{"formula": "Ca₄GdBi₃", "sg": "P-6c2, no. 188", "xc": "r²SCAN", "bulk modulus B [GPa]": 40}
{"formula": "Ca₂ScNbO₆", "sg": "P2₁/c, no. 14", "xc": "r²SCAN", "bulk modulus B [GPa]": 166}
{"formula": "SiTe (silicon monotelluride)", "sg": "Cmc2₁, no. 36", "xc": "r2SCAN+rVV10", "bulk modulus B [GPa]": 28}
{"formula": "K₂ZrTeO₆", "sg": "Fm-3m, no. 225", "xc": "r2SCAN+rVV10", "bulk modulus B [GPa]": 173}
{"formula": "TiPo", "sg": "P6₃/mmc, no. 194", "xc": "r²SCAN", "bulk modulus B [GPa]": 51}
{"formula": "LaGaBiSb", "sg": "C222₁, no. 20", "xc": "r²SCAN", "bulk modulus B [GPa]": 58}
{"formula": "Zr₅MnSb₂", "sg": "I4/mcm, no. 140", "xc": "r²SCAN", "bulk modulus B [GPa]": 112}
{"formula": "Y₆In₂C", "sg": "Fm-3m, no. 225", "xc": "r²SCAN", "bulk modulus B [GPa]": 60}
{"formula": "LaAu₄Sn₁₂", "sg": "Im-3, no. 204", "xc": "r²SCAN", "bulk modulus B [GPa]": 73}
{"formula": "Mn4Fe2Ga3", "sg": "I4/mmm", "xc": "r²SCAN", "bulk modulus B [GPa]": 99}
{"formula": "orthorhombic Sr₂ScGaO₅", "xc": "r²SCAN", "bulk modulus B [GPa]": 123}
{"formula": "BiScTe₃", "sg": "P2/m, no. 10", "xc": "r2SCAN+rVV10", "bulk modulus B [GPa]": 29}
{"formula": "Nb₅Se₂S₂", "sg": "C2/m, no. 12", "xc": "r²SCAN", "bulk modulus B [GPa]": 130}
{"formula": "Sr5Nb4O15", "sg": "P-3m1", "xc": "r²SCAN", "bulk modulus B [GPa]": 132}
{"formula": "orthorhombic lanthanum chromium oxide", "measured": "bulk modulus 188 GPa (high-pressure neutron powder diffraction at room temperature)", "xc": "r²SCAN", "bulk modulus B [GPa]": 186}
{"formula": "PdIr₂F₉", "sg": "P321, no. 150", "xc": "r²SCAN", "bulk modulus B [GPa]": 37}
{"formula": "Sr4Hf3TiO12", "sg": "P-1", "xc": "r²SCAN", "bulk modulus B [GPa]": 170}
{"formula": "La₂CuInSe₅", "sg": "Pnma, no. 62", "xc": "r²SCAN", "bulk modulus B [GPa]": 69}
{"formula": "CuAu-ordered Ga₀.₅Al₀.₅As", "xc": "r2SCAN+rVV10", "bulk modulus B [GPa]": 76}
{"formula": "sulvanite-type copper tantalum selenide", "xc": "r2SCAN+rVV10", "bulk modulus B [GPa]": 41}
{"formula": "CaCd₂ZnSe₄", "sg": "I-4, no. 82", "xc": "r2SCAN+rVV10", "bulk modulus B [GPa]": 51}
{"formula": "PbCuF6", "sg": "P-1", "xc": "r2SCAN+U", "bulk modulus B [GPa]": 28}
{"formula": "CsSH (cesium hydrogen sulfide)", "sg": "I4/m, no. 87", "xc": "r²SCAN", "bulk modulus B [GPa]": 16}
{"formula": "Cd2ZnTe3", "sg": "Cc", "xc": "r²SCAN", "bulk modulus B [GPa]": 43}
{"formula": "MgZnNiTi3O9", "sg": "P3", "xc": "r2SCAN+U", "bulk modulus B [GPa]": 191}
{"formula": "CuGa2AsSe2", "sg": "I-4m2", "xc": "r²SCAN", "bulk modulus B [GPa]": 70}
{"formula": "αII-vanadium oxyphosphate", "xc": "r²SCAN", "bulk modulus B [GPa]": 45}
{"formula": "CaLaMnTaO6", "sg": "Pc", "xc": "r2SCAN+U", "bulk modulus B [GPa]": 152}
{"formula": "NaNb₂O₄(AsO₄)", "sg": "P2₁/c, no. 14", "xc": "r²SCAN", "bulk modulus B [GPa]": 72}
{"formula": "PtGa", "sg": "P2₁3, no. 198", "xc": "r²SCAN", "bulk modulus B [GPa]": 192}
{"formula": "Gd₂Sn₂O₇ (gadolinium stannate)", "sg": "Fd-3m, no. 227", "measured": "bulk modulus 192.8 GPa (powder, ultrasonic resonance)", "xc": "r²SCAN", "bulk modulus B [GPa]": 184}
{"formula": "Na₃BS₃ (sodium orthothioborate)", "sg": "C2/c, no. 15", "xc": "r2SCAN+rVV10", "bulk modulus B [GPa]": 25}